{"compound": "ordered CdSe0.2S0.4Te0.4", "space_group": "Cm", "method": "TPSS", "hole eff. mass (directional harmonic avg.) [m_e]": 0.439}
{"compound": "Sc3Pd2In3", "space_group": "P-62m", "method": "DFT-HSE06", "N(E) within ~0.4 eV of EF [states/eV per atom]": 0.466}
{"compound": "Cd2ZnS2Se", "space_group": "R3", "system": "I replacing Se (next to 4 Cd), substituted fraction x = 1/4", "method": "DFT-r2SCAN", "ΔE_sub [eV]": 1.61}
{"compound": "ordered In0.6Al0.4As", "space_group": "C2/m", "system": "neutral missing Al atom, 30-atom cell, chemical potentials of the pure elements", "method": "PET-OMAD-S (machine-learned potential)", "defect formation energy [eV]": 1.75}
{"compound": "Zr3Au", "space_group": "P4/mmm", "system": "(110) surface plane, 6.8 Å thin film", "method": "DFT-PBEsol", "electron work function [eV]": 3.90}
{"compound": "CaPdBN", "space_group": "P4/nmm", "system": "O replacing N, substituted fraction x = 1/8", "method": "r²SCAN+D3(BJ)-ATM", "computed HOMO-LUMO gap [eV]": 0.000}
{"compound": "ordered In0.25Ga0.125Al0.625N", "space_group": "Cm", "system": "neutral Ga interstitial, 32-atom simulation cell", "method": "B3LYP", "remark": "doubtful", "computed maximum gap around the Fermi energy [eV]": 1.278, "net spin magnetization integrated over the cell [μB]": 0.500, "largest single-site spin moment (m_max) [μB]": 0.029}
{"compound": "orthorhombic antiperovskite Sr3SiO", "method": "r²SCAN+rVV10", "average volume per atom [Å³/atom]": 25.3, "experiment": "volume 25.54 Å³/atom (diffraction)"}
{"compound": "La2PbI2", "space_group": "R-3m", "system": "nanosheet, 2L", "method": "DFT (LDA)", "ionization potential [eV]": 4.43}
{"compound": "LaAu2Ag2", "space_group": "I4/mmm", "method": "DFT-r2SCAN", "average volume per atom [Å³/atom]": 22.1}
{"compound": "D03 Fe3Ga", "space_group": "Fm-3m", "system": "Mn substituting for Ga, 1 in 8", "method": "DFT-r2SCAN", "ΔE_sub [eV]": 0.13}
{"compound": "ordered HgSe0.6Te0.4", "space_group": "Imm2", "system": "(010) surface plane, 11.1 Å thin film", "method": "DFT-HSE06", "CBM depth below vacuum [eV]": 4.61}
{"compound": "MnRhCl6", "space_group": "C2", "system": "nanosheet, 2L", "method": "MS-PBEl", "ionization potential [eV]": 6.53}
{"compound": "WMoSeTe3", "space_group": "Pmn21", "system": "sheet, 2 layers", "method": "r²SCAN+rVV10", "hole eff. mass (directional harmonic avg.) [m_e]": 0.553}
{"compound": "In2Te3", "space_group": "C2/m", "method": "LDA (VWN)", "N(E) within ~0.4 eV of EF [states/eV per atom]": 0.400}
{"compound": "SrBiSe2F", "system": "nanosheet", "method": "DFT-r2SCAN", "remark": "doubtful: the cell's symmetry or starting geometry may have kept it from a lower structure", "CBM depth below vacuum [eV]": 4.37}
{"compound": "Sc6In2N", "space_group": "Fm-3m", "system": "(111) surface plane, 15.4 Å thin film", "method": "DFT (LDA)", "remark": "doubtful: it includes the strain energy of another functional's geometry", "γ_surf [J m-2]": 1.45}
{"compound": "Si", "space_group": "P222_1", "system": "neutral interstitial H, 72-atom simulation cell", "method": "DFT-PBEsol", "net spin magnetization integrated over the cell [μB]": 1, "largest single-site spin moment (m_max) [μB]": 0.124}
{"compound": "NbTi5Si6", "space_group": "Immm", "system": "Al replacing Si (site 1 of 3), substituted fraction x = 1/12", "method": "DFT-r2SCAN", "ΔE_sub [eV]": 0.06}
{"compound": "Ta3Nb4", "space_group": "I4/mmm", "system": "(110) surface plane, 9.3 Å thin film", "method": "DFT-r2SCAN", "N(E) within ~0.2 eV of EF [states/eV per atom]": 1.324}
{"compound": "CdSn4Te5", "space_group": "I4/mmm", "system": "neutral antisite Cd on the Te sublattice (next to 4 Cd and 2 Sn), 50-atom cell, chemical potentials of the pure elements", "method": "MS-B86bl", "remark": "doubtful: it includes the strain energy of another functional's geometry", "defect formation energy [eV]": 1.55}
{"compound": "La2IrPt3Si4", "space_group": "P-4m2", "system": "neutral interstitial C, 40-atom cell, chemical potentials of the pure elements", "method": "r²SCAN+SOC", "remark": "doubtful: it includes the strain energy of another functional's geometry", "defect formation energy [eV]": 2.55}
{"compound": "TiTa2Nb3C3", "space_group": "R3", "method": "DFT-r2SCAN", "N(E) within ~0.4 eV of EF [states/eV per atom]": 0.510}
{"compound": "PbSnSSe", "space_group": "R-3m", "system": "Al replacing Sn, substituted fraction x = 1/8", "method": "OFR2", "computed maximum gap around the Fermi energy [eV]": 0.236, "computed HOMO-LUMO gap [eV]": 0.000}